First-principles data

Within MACE-MPA-0+D3(BJ) (machine-learned potential), SiP (space group R-3m) is found to have a volume of 20.0 Å³ per atom. Experiment gives SiP (Cmc21) a volume of 20.64 Å³/atom (293 K, diffraction).